SiGe5C6 (10-10) surface in P31m, film thickness 14.3 Å by PET-OMat-S (machine-learned potential) → E_surf 1.08 J/m2
Al4AsP3 in P-43m by DFT-PBEsol (remark: doubtful) → mean clamped-ion dielectric constant 8.628, directionally averaged long-wavelength refractive index 2.937
TaMoC2 in P-6m2 by DFT (LDA) (remark: without LO-TO splitting) → highest optical phonon frequency at Γ 734 1/cm
HfNF in F-43m, Y atom occupying a Hf lattice site, 1 of 16 replaced by DFT-PBE → computed largest gap near E_F 3.804 eV, computed energy of the lowest unoccupied state relative to the highest occupied state 0.000 eV
Ti4CN3 in Pmmm, neutral C-on-N antisite (site 1 of 2), periodic cell with 32 atoms by DFT-PBE → DOS near E_F (about ±0.4 eV) 0.349 states/eV per atom
Ga2AlAsSb2 in P3m1 by PET-OMat-S (machine-learned potential) (remark: without LO-TO splitting) → highest optical phonon frequency at Γ 343 1/cm
Mo2RuCo in P4/mmm, neutral Ru-on-Mo antisite, 32-atom host supercell, chemical potentials taken from the elemental phases by DFT-r2SCAN → defect formation enthalpy ΔH_f -0.07 eV
VPt2Si3 in Pmc21 by DFT-PBE → DOS near E_F (about ±0.4 eV) 0.315 states/eV per atom
calcium iridate in Cmcm, neutral vacant O site (5-fold site), 30-atom host supercell, chemical potentials taken from the elemental phases by SevenNet-0 (machine-learned potential) → defect formation enthalpy ΔH_f 2.92 eV
InGaSSe in R3m by PBE+D3 → computed band gap 0.83 eV
YSc2In2N5 in Imm2, O substituting for N (site 1 of 5), 1 in 15 by r2SCAN+D3(BJ)-ATM → computed largest gap near E_F 1.477 eV, computed energy of the lowest unoccupied state relative to the highest occupied state 0.000 eV
1T-tin disulfide by revPBE+D3(BJ) → conduction-band effective mass 0.32 m_0
Sc3In2GaN6 in C2/m by DFT-PBE (remark: doubtful: it includes the strain energy of another functional's geometry) → ΔE_mix vs. R-3m ScInN2 and R-3m ScGaN2 17.09 meV per atom
Al4PAsSb2 (0 1 0) surface in Cm, film thickness 10.4 Å by MS2 (remark: doubtful: it includes the strain energy of another functional's geometry) → E_surf 0.69 J/m2
Mo4Se5S3 in Cm, atomically thin sheet, thickness 1 layer by DFT (LDA) → computed band gap 1.56 eV
Ga2Al2GeO8 in C2/m, (001) surface, 22.9 Å film by DFT-PBE (remark: doubtful: it includes the strain energy of another functional's geometry) → E_surf 1.52 J/m2
chromium(III) chloride, atomically thin sheet by DFT-PBE → electron affinity 4.64 eV
MgZnAl4O8 in P1 by HSE06@PBE → computed largest gap near E_F 5.079 eV, computed energy of the lowest unoccupied state relative to the highest occupied state 5.079 eV
huntite-type YFe3B4O12 in R32 by DFT-HSE06 (remark: not the ground state) → computed largest gap near E_F 3.315 eV, computed energy of the lowest unoccupied state relative to the highest occupied state 3.315 eV, largest single-site spin moment (m_max) 4.292 Bohr magnetons
Cs2PbGeCl6 in Fm-3m by DFT-PBEsol → conduction-band effective mass 0.20 m_0
ZrTiC2 in R-3m, neutral vacant Zr site, periodic cell with 28 atoms by DFT-PBEsol → mean radial shift ⟨Δr⟩ of the defect's first neighbours (negative if inward) 0.069 Å, largest displacement magnitude among host-lattice atoms 0.072 Å
BaMg2Zn2Si3 in P-4m2, neutral Si vacancy (5-fold site), 32-atom cell, from the pure elements by DFT-PBEsol → defect formation enthalpy ΔH_f 1.29 eV
bcc tungsten by AM05 → V/N 15.7 Å3/atom; vs expt.: volume = 15.85 Å³/atom (diffraction)
Ca3Hf3Sn2C2 in P-4m2 by optB88-vdW (remark: doubtful: it includes the strain energy of another functional's geometry) → heat of formation -0.41 eV per atom